When trigonal BaPtWO6 (space group P312) is calculated with DFT-LDA, the mean atomic volume is 15 Å^3/atom.
We ran r²SCAN on tetragonal AcSBr (space group P4/nmm) (-1.2% uniaxial strain along [001]) and found that its mean atomic volume is 32 Å^3/atom.
When trigonal Pb3SeTe2 (space group P-3m1) is calculated with GGA-PBEsol, the mean atomic volume is 32 Å^3/atom.
When tetragonal HfTiMoAu (space group P4mm) is calculated with GGA-PBEsol, the mean atomic volume is 17 Å^3/atom.
We ran SCAN+rVV10 on ScCuIn (space group P63/mmc) and found that its mean atomic volume is 18 Å^3/atom.
When trigonal SnSi3Ge4 (space group P3m1) is calculated with r²SCAN, the mean atomic volume is 23 Å^3/atom.
When Ni3Ge (space group I4/mmm) is calculated with PET-OMat-S (machine-learned potential), the mean atomic volume is 11 Å^3/atom.
We ran r2SCAN+rVV10 on paramontroseite vanadium(IV) oxide (+1.2% biaxial strain in the (010) plane) and found that its mean atomic volume is 11 Å^3/atom. As measured, unstrained VO2 (Pnma) has a volume of 11.21 Å³/atom (diffraction).